Computed values

1. AsBiK6 (P-6m2), -1% biaxial strain in the (10-10) plane: PBEsol (remark: doubtful: the gap is so narrow that the bands may be crossed or inverted) computed band-gap energy 0.07 eV
2. Cd3MgS2Se2 (R3m), +1% biaxial strain in the (0001) plane: TPSSh computed band-gap energy 0.94 eV
3. HfIr8Mg3 (P3m1), on the lattice of Mg3HfCo8: HSE06 computed band-gap energy 0.00 eV
4. BaO8V5 (P4/m), on the lattice of BaNb5O8: HSE06 computed band-gap energy 0.00 eV
5. Ru5Si4Ta (P4/mmm): HSE06 computed band-gap energy 0.00 eV
6. Pb3Se4 (Pbam): TPSS computed band-gap energy 0.00 eV
7. SbSe2Sn (P21/m), -1.5% biaxial strain in the (001) plane: r2SCAN computed band-gap energy 0.00 eV
8. CaIrNi (Imma): optPBE-vdW computed band-gap energy 0.00 eV
9. silver aluminum selenide (AgAlSe2) (I4/mcm): HSE06 (remark: doubtful) computed band-gap energy 1.11 eV [measured: AgAlSe2 (I-42d): band gap = 2.5 eV]
10. Cu2O5Sr2 (Pbam): HSEsol (remark: doubtful) computed band-gap energy 0.46 eV
11. cesium calcium iodide (CsCaI3) (Cmcm), on the lattice of CsPbI3: GW (G₀W₀@r²SCAN) computed band-gap energy 6.12 eV
12. AlO6Sn2Ta (Fm-3m): HSE06 computed band-gap energy 2.78 eV